Calculated properties

Task: estimate the r²SCAN result for rhombohedral AgI3 [No. 166] (remark: without LO-TO splitting).
Answer: maximum zone-center phonon frequency (no LO-TO splitting) 132 cm-1

Q: What does r2SCAN-L give for monoclinic CsRbAl2S4 [No. 5]?
A: The m_h* (harmonic average over directions) is 1.930 m_0 and the mixing enthalpy with respect to C2/c RbAlS2 and C2/c CsAlS2 is 4.243 meV per atom.

Q: What does LDA give for trigonal Mg9CdIn2 [No. 164] (remark: doubtful: it includes the strain energy of another functional's geometry)?
A: The formation enthalpy is -0.09 eV per atom.

Task: estimate the LDA result for half-Heusler VCoSn [No. 216].
Answer: modulus of rigidity (Hill average) 63.99 GPa, Young's modulus (Voigt–Reuss–Hill average) 171.4 GPa, elastic constant C11 302.8 GPa, elastic constant C12 116.1 GPa and elastic constant C44 49.48 GPa

Q: What does rev-vdW-DF2 give for Cs3Bi2Br9 [P-3m1] (+1.5% biaxial strain in the (0001) plane)?
A: The E_strained − E_unstrained is 1.297 meV per atom and the mean biaxial stress (tension positive) is 0.340 GPa.

Task: estimate the HSE12s result for tetragonal Ti4Cr [No. 87] (+3% (001) biaxial strain).
Answer: calculated energy band gap 0.00 eV

Task: estimate the PBEsol result for hexagonal Lu4SnC2Sb [No. 187].
Answer: lowest optical phonon frequency at Γ (imaginary shown as negative) 40.54 cm-1

Task: estimate the HSE06 result for TaAgCu2 [P4/mmm] (remark: doubtful: it includes the strain energy of another functional's geometry).
Answer: formation enthalpy 0.19 eV per atom

Task: estimate the PBEsol result for tetragonal Ca2AuMg [No. 123] (cell parameters taken from Ca2AuAg).
Answer: near-Fermi-level density of states (DOS, window half-width ≈ 0.2 eV) 0.759 states/eV per atom and avg. Fermi velocity v_F 4.836 10⁵ m/s

Task: estimate the PBEsol result for rhombohedral InAlO3 [No. 155].
Answer: static dielectric constant κ 13.4

Task: estimate the PBEsol result for tetragonal LaSc2In3 [No. 123].
Answer: formation enthalpy -0.50 eV per atom

Task: estimate the AM05 result for hexagonal CdYZn4 [No. 191] (cell parameters taken from MgYZn4).
Answer: near-Fermi-level density of states (DOS, window half-width ≈ 0.2 eV) 0.442 states/eV per atom

Task: estimate the r2SCAN+SOC result for tetragonal WFe2Ni [No. 139].
Answer: calculated energy band gap 0.00 eV

Task: estimate the PBEsol result for monoclinic Y6P3TeS2 [No. 12] (+2.25% [100]/[010] shear strain).
Answer: lowest optical phonon frequency at Γ (imaginary shown as negative) 93.56 cm-1

Task: estimate the PBEsol result for chalcopyrite AgInTe2 (-2.4% (100) biaxial strain).
Answer: volume 32.5 Å³ per atom
Experiment gives unstrained AgInTe2 (I-42d) a volume of 33.02 Å³/atom (diffraction).

Task: estimate the PBEsol result for tetragonal CaGeP2 [No. 122].
Answer: lowest optical phonon frequency at Γ (imaginary shown as negative) 65.99 cm-1, mean electronic dielectric constant ε_∞ 11.01 and orientationally averaged refractive index in the long-wavelength limit 3.318

Q: What does r²SCAN give for monoclinic Sb3AlNAs3 [No. 8] (+1.5% (001) biaxial strain) (remark: doubtful: it relaxed to a cell whose proportions differ from the given one's by over 8%)?
A: The calculated min. direct gap is 0.545 eV.

Task: estimate the r²SCAN result for orthorhombic Ti3Nb3Si4 [No. 38].
Answer: electron-phonon mass enhancement parameter λ 0.242 and electronic mean free path ℓ at 300 K 9.866 nm

Task: estimate the PET-MAD-S 1.6 (machine-learned potential) result for Sr2Ca2Mg2P2BiSb [Cm].
Answer: modulus of rigidity (Hill average) 25.23 GPa, Young's modulus (Voigt–Reuss–Hill average) 62.41 GPa, largest normal-mode wavenumber at the simulation cell's Brillouin-zone center 305.2 cm-1, mixing enthalpy with respect to Cmc21 SrCaMgPSb and Cmc21 SrCaMgPBi 0.536 meV per atom, Voigt-Reuss-Hill Poisson ratio ν_VRH 0.237 and polycrystalline longitudinal sound velocity 4.274 km/s

Q: What does SCAN give for Cd3SbCl3 [Pm] (remark: doubtful: it includes the strain energy of another functional's geometry)?
A: The formation enthalpy is -0.81 eV per atom.

Task: estimate the r²SCAN result for orthorhombic YGaAl3N5 [No. 44] (+1.5% (100) biaxial strain).
Answer: E_strained − E_unstrained 6.453 meV per atom and mean biaxial stress (tension positive) 5.684 GPa

Q: What does PET-MAD-S 1.6 (machine-learned potential) give for monoclinic Mg3Te2S [No. 9] (+1.5% (001) biaxial strain)?
A: The volume is 30.1 Å³ per atom.

Q: What does MACE-MPA-0 (machine-learned potential) give for monoclinic W2NbMo5 [No. 12]?
A: The volume is 16.1 Å³ per atom.

Task: estimate the r²SCAN result for trigonal B3Al3P2Sb4 [No. 156] (remark: without LO-TO splitting).
Answer: maximum zone-center phonon frequency (no LO-TO splitting) 810 cm-1

Task: estimate the HSE06 result for monoclinic Nb2O5 [No. 12] (uniaxial strain ε = +1% along [001]).
Answer: calculated energy band gap 4.01 eV
In the lab, unstrained Nb2O5 (phase not stated) shows a band gap of 3.41 eV.

Task: estimate the r²SCAN result for ScZr4Mg [Cmmm].
Answer: volume 23.4 Å³ per atom

Q: What does PBEsol give for Ca2La4Hf2ON [I4/mmm]?
A: The lowest optical phonon frequency at Γ (imaginary shown as negative) is 18.14 cm-1.

Task: estimate the SCAN+rVV10 result for hexagonal HfPdGa [No. 187].
Answer: volume 16.5 Å³ per atom
In experiments on HfPdGa (P-62c), the volume is 16.99 Å³/atom (293 K, diffraction).

Task: estimate the PBEsol result for tetragonal Nb3Ru [No. 123] (remark: without LO-TO splitting).
Answer: maximum zone-center phonon frequency (no LO-TO splitting) 244 cm-1

Task: estimate the r²SCAN result for orthorhombic In4AsSb3 [No. 25] (+2% (001) biaxial strain).
Answer: lattice constant a 4.649 Å, lattice parameter b 9.320 Å, c lattice constant 6.285 Å, mass per unit volume 5.484 g/cm³, mean nearest-neighbor separation 2.765 Å and minimum distance from Sb to its nearest neighbors 2.836 Å

Task: estimate the PBEsol result for monoclinic SrZnF5 [No. 15].
Answer: lattice constant a 9.288 Å, lattice parameter b 6.557 Å, c lattice constant 8.013 Å, mass per unit volume 3.738 g/cm³, mean nearest-neighbor separation 1.977 Å and ∠(a, c) of the conventional cell 115.5 degrees

Task: estimate the r²SCAN result for tetragonal CaCdGe [No. 129] (remark: without LO-TO splitting).
Answer: maximum zone-center phonon frequency (no LO-TO splitting) 186 cm-1